Calculated properties

Compound & Space group & Theory & Result & experiment \\
\hline
Fe3Al2Si3 & P-1 & PBEsol & shear modulus 125 GPa; Young's modulus (Y) 307 GPa & shear modulus 102 GPa (polycrystal, 98% dense, ultrasonic sound velocities), Young's modulus 249 GPa (polycrystal, 98% dense, ultrasonic sound velocities) \\
TaRuB & Pmma & r2SCAN & net spin moment 0.0 μB/atom & - \\
rock-salt SnSb & Fm-3m & r2SCAN+rVV10, with faces that a learned potential relaxed and DFT didn't & E_form of a 5 nm particle from MLFF-relaxed slabs not re-relaxed in DFT 0.122 eV per atom & - \\
AgNiSc2 & P4/mmm, No. 123 & r2SCAN, from the Fermi surface & average Drude plasma frequency 5.43 eV & - \\